Computed values

brookite TiO2 (Pbca), -3% uniaxial strain along [010] by rigid-ion Morse (force field) → volume 10.7 Å^3/atom [observed: unstrained TiO2 (Pbca): volume 10.72 Å³/atom (diffraction)]
Fe2Co3Ni3 intermetallic (P4mm, no. 99), under uniaxial strain of -2.25% in the [110] direction, other dimensions fixed by PET-OMat-S (machine-learned potential) → strain energy 6.021 meV/atom, axial stress under uniaxial loading (tensile positive) -7.905 GPa
NiPt intermetallic (P-6m2, no. 187) by PBEsol → total magnetic moment per atom 0.51 μB per atom [observed: Ni0.5Pt0.5 (alloy, Fm-3m): saturation moment per atom 0.22 μB (average moment per atom)]
ordered TiVSi1.5Ge0.5 (Pm, no. 6), uniaxial strain ε = -1.2% along [100] by r2SCAN → near-Fermi-level density of states (DOS, window half-width ≈ 0.2 eV) 0.631 states/eV per atom, strain energy 1.880 meV/atom, axial stress under uniaxial loading (tensile positive) -3.427 GPa
HgZnTe2 (P3m1) by SevenNet-0 (machine-learned potential) → lowest q = 0 optical phonon frequency ν_opt (minus sign if imaginary) 29.83 cm⁻¹
ordered Sn0.75Ge0.25S0.125Se0.625Te0.25 (Pm, no. 6) by PW91 → average electron effective mass 0.35 m_0
LaYGeI2, freestanding sheet, strained +1.5% along both in-plane axes by PBE → average electron effective mass 0.28 m_0
AsNbO4 (P-1) by LDA → harmonic mean of the directional hole effective masses 1.988 m_0
In4Ga2Se5S, freestanding sheet, strained +1.5% along both in-plane axes by PBE (remark: doubtful) → E_vac − E_VBM 5.91 eV
Pb2P2S7 (C2) by PBEsol → volume 23.9 Å^3/atom
potassium lanthanum titanium oxide (KLaTi2O6) (P4/mmm, no. 123), biaxial ε∥ = -3%, (100) plane by LDA → average electron effective mass 0.56 m_0
Sn2CGe (P3m1, no. 156) by rev-vdW-DF2 → formation energy 0.59 eV atom⁻¹
silver molybdenum oxide (AgMoO3) (Pm-3m, no. 221) by r2SCAN (remark: doubtful) → near-Fermi-level density of states (DOS, window half-width ≈ 0.2 eV) 0.235 states/eV per atom
OsAgS3 (R3c) by PBE → volume 18.2 Å^3/atom
ZnSiN2 (zinc silicon nitride) (P3m1, no. 156) by PBE → bulk modulus B 168 GPa
vanadium cobalt germanide (VCo2Ge) (Fm-3m, no. 225) by SevenNet-0 (machine-learned potential) → volume 12.1 Å^3/atom
TiTaRuCu intermetallic (F-43m, no. 216) by optB88-vdW → near-Fermi-level density of states (DOS, window half-width ≈ 0.2 eV) 0.816 states/eV per atom, average Fermi velocity 2.635 10⁵ m/s
indium gallium phosphide (In2GaP3) (Cc, no. 9) by PBE → polycrystalline longitudinal sound velocity 4.998 km s⁻¹, isotropic aggregate VS 2.830 km s⁻¹, θD^el 320.9 K
ordered Cd0.5Hg0.5Te (P3m1, no. 156) by PW91 → elastic tensor component C44 8.00 GPa, Poisson's ratio (Hill) 0.368, polycrystalline longitudinal sound velocity 2.821 km s⁻¹, isotropic aggregate VS 1.291 km s⁻¹, θD^el 129.9 K
titanium iridium oxide (TiIrO4) (Cmmm, no. 65), uniaxial strain ε = +0.5% along [001] by MACE-MPA-0 (machine-learned potential) → strain energy 0.212 meV/atom, axial stress under uniaxial loading (tensile positive) 1.188 GPa
PI3 (phosphorus triiodide) (P6_3, no. 173) by LDA → harmonic mean of the directional hole effective masses 1.994 m_0, Hill shear modulus 14.85 GPa, modulus of elasticity (Hill average) 37.16 GPa, elastic tensor component C11 48.00 GPa, elastic tensor component C12 15.83 GPa
hexagonal boron nitride, biaxial ε∥ = -1.2%, (0001) plane by r2SCAN → average electron effective mass 0.55 m_0
ordered ZnS0.875Se0.125 (P3m1, no. 156), biaxial ε∥ = +1.5%, (0001) plane by Stillinger-Weber (force field) → strain energy 3.099 meV/atom, average in-plane stress (tensile positive) 1.676 GPa
In2AlN3 (Immm) by PBEsol → volume 11.2 Å^3/atom